Computed values

Li$_{2}$SnS$_{3}$ (Imm2) was studied in DFT (PBEsol), where its formation energy equals -0.91 eV per atom.
Within SCAN, RuPtAgAl (F$\bar{4}$3m) (remark: doubtful: it includes the strain energy of another functional's geometry) is found to have a formation energy of -0.23 eV per atom.
Nb$_{2}$Mo$_{3}$N$_{5}$ (P$\bar{6}$m2) was studied in DFT (r2SCAN), where its formation energy equals -0.76 eV per atom.
Within rVV10, Sc$_{2}$Se$_{3}$ (scandium sesquiselenide) (Pnma) is found to have a formation energy of -1.59 eV per atom.
Mg$_{2}$CdZnO$_{4}$ (P4mm) was studied in revTPSS (remark: doubtful: it includes the strain energy of another functional's geometry), where its formation energy equals -1.91 eV per atom.
VMoS$_{4}$ (Amm2) was studied in r²SCAN+D3(BJ), where its formation energy equals -1.05 eV per atom.
Within rMS-RPBEl, TlCoF$_{6}$ (R$\bar{3}$) (remark: doubtful: it includes the strain energy of another functional's geometry) is found to have a formation energy of -1.56 eV per atom.
YLuInO$_{2}$ (I4mm) was studied in DFT (r2SCAN), where its formation energy equals -2.67 eV per atom.
monoclinic Ba$_{2}$BiTaO$_{6}$ was studied in DFT (LDA), where its formation energy equals -2.94 eV per atom.
MgY2Cu (P4mm) was studied in AM05, where its formation energy equals -0.02 eV per atom.
Cd4SSeTe2 (R3m) was studied in mBEEF (remark: doubtful: it includes the strain energy of another functional's geometry), where its formation energy equals -0.60 eV per atom.
Sc2Ni2GeSi (P-6m2) was studied in PET-OMat-S (machine-learned potential), where its formation energy equals -0.78 eV per atom.
FePtRhGe (F$\bar{4}$3m) was studied in DFT (LDA), where its formation energy equals -0.11 eV per atom.
Within optB88-vdW, Ga$_{2}$GeS (I$\bar{4}$2d) (remark: doubtful: it includes the strain energy of another functional's geometry) is found to have a formation energy of -0.37 eV per atom.
Ge4SSeTe2 (R3m) was studied in DFT (r2SCAN), where its formation energy equals -0.08 eV per atom.
MgCaGe$_{2}$P$_{4}$ (I$\bar{4}$) was studied in PET-OMat-S (machine-learned potential), where its formation energy equals -0.38 eV per atom.
Within hybrid DFT (HSE06), Fr$_{2}$NaAlF$_{6}$ (Fm$\bar{3}$m) is found to have a formation energy of -3.21 eV per atom.
KHF$_{2}$ (potassium hydrogen fluoride) (R$\bar{3}$m) was studied in r²SCAN+D3(BJ), where its formation energy equals -2.43 eV per atom. In experiments on KHF2 (I4/mcm), the formation enthalpy is -927.8 kJ/mol (298.15 K, evaluated thermochemical table).
Ga4GeO4 (I-4) was studied in DFT (PBEsol), where its formation energy equals -1.24 eV per atom.
Within GAM, HfRhNiCu (Pmmm) is found to have a formation energy of -0.47 eV per atom.
CsTaOBrCl3 (P1) was studied in r²SCAN+D3(BJ), where its formation energy equals -2.12 eV per atom.
Zn$_{4}$STe$_{3}$ (P3m1) was studied in PET-OMat-S (machine-learned potential), where its formation energy equals -0.51 eV per atom.
InAl2Ga2As5 (Imm2) was studied in hybrid DFT (HSE06), where its formation energy equals -0.50 eV per atom.
Within hybrid DFT (HSE06), MgLaY (I4mm) is found to have a formation energy of -0.09 eV per atom.
BaLaPt$_{2}$Bi$_{2}$ (P$\bar{3}$m1) was studied in hybrid DFT (HSE06), where its formation energy equals -1.05 eV per atom.
Cd$_{2}$HgZn$_{3}$Te$_{6}$ (P3m1) was studied in DFT (r2SCAN), where its formation energy equals -0.48 eV per atom.
Within DFT (PBEsol), Li$_{2}$B$_{2}$STe$_{2}$Se (C2) is found to have a formation energy of -0.43 eV per atom.
Within SOGGA11, LaLuS$_{2}$ (P4/mmm) is found to have a formation energy of -2.05 eV per atom.
Within hybrid DFT (HSE06), Ag$_{2}$IrNiCu$_{2}$Al$_{2}$ (P$\bar{4}$m2) (remark: doubtful: it includes the strain energy of another functional's geometry) is found to have a formation energy of -0.15 eV per atom.
Within hybrid DFT (HSE06), MgZn$_{4}$Se$_{3}$Te$_{2}$ (R3m) is found to have a formation energy of -0.85 eV per atom.
MgZnCdGe3As6 (P1) was studied in MS1 (remark: doubtful: it includes the strain energy of another functional's geometry), where its formation energy equals -0.14 eV per atom.
CdRhNiPb (F$\bar{4}$3m) was studied in DFT (LDA), where its formation energy equals 0.05 eV per atom.